Calculated properties

When monoclinic WMo3 [C2/m, monoclinic] is calculated with GGA-PBEsol, the volume is 15.4 Å³/atom.
When orthorhombic CuSe2 [Pnnm, orthorhombic] is calculated with PET-OMAD-S (machine-learned potential), the volume is 18.8 Å³/atom. In experiments on it, the volume is 19.43 Å³/atom (diffraction).
When WMoTe4 [C2/m] is calculated with rev-vdW-DF2, the volume is 25.4 Å³/atom.
We ran SevenNet-l3i5 (machine-learned potential) on monoclinic Nb2TiVO8 [Cm, monoclinic] and found that its volume is 13.5 Å³/atom.
We ran revPBE on cubic SrCaCd2 [Fm-3m, cubic] and found that its volume is 32.5 Å³/atom.
When orthorhombic Ta2NbWO8 [Pmmm, orthorhombic] is calculated with DFT-LDA, the volume is 11.2 Å³/atom.
When Y2ScAl3N6 [Pmmm] is calculated with GGA-PBE, the volume is 11.5 Å³/atom.
When rhombohedral SnGeSeTe [R3m, rhombohedral] is calculated with GGA-PBEsol, the volume is 26.2 Å³/atom.
When trigonal Ta6C2N [P312, trigonal] is calculated with GGA-PBE, the volume is 13.8 Å³/atom.
When rhombohedral CsMgBr3 [R-3m, rhombohedral] is calculated with r2SCAN meta-GGA, the volume is 32.5 Å³/atom.
When trigonal MoSeTe [P-3m1, trigonal] is calculated with r²SCAN+D3(BJ), the volume is 22.9 Å³/atom.
We ran PET-OMat-S (machine-learned potential) on monoclinic MgCdZn2SeS3 [Cm, monoclinic] and found that its volume is 23.2 Å³/atom.
We ran PET-MAD-S 1.6 (machine-learned potential) on zinc blende BP [F-43m, cubic] and found that its volume is 11.7 Å³/atom. Experimentally, BP (F-43m) has a volume of 11.68 Å³/atom (diffraction).
We ran CHGNet 0.3.0 (machine-learned potential) on hexagonal FeCo3 [P-6m2, hexagonal] and found that its volume is 10.9 Å³/atom.
We ran GGA-PBEsol on trigonal Fe2Ni [P-3m1, trigonal] and found that its volume is 11.0 Å³/atom.
We ran r2SCAN meta-GGA on hexagonal GeO2 [P6322, hexagonal] and found that its volume is 17.5 Å³/atom. When GeO2 (P42/mnm) is measured, the volume is 9.26 Å³/atom (diffraction).